Computed values

- Sn3Ag2Au3Pt4 (space group #164), at 6 GPa: PET-OMAD-S (machine-learned potential) atomic volume 17 Å³/atom
- Sn2Ca2O5Te (space group #97), at 2 GPa: PBEsol atomic volume 15 Å³/atom
- CdZnSSe (space group P3m1): LDA atomic volume 23 Å³/atom
- Na2Ge2Se5 (space group #63), -2.4% uniaxial strain along [010]: MACE-MPA-0 (machine-learned potential) atomic volume 29 Å³/atom [lab value: unstrained Na2Ge2Se5 (Cmcm): volume = 27.66 Å³/atom (diffraction)]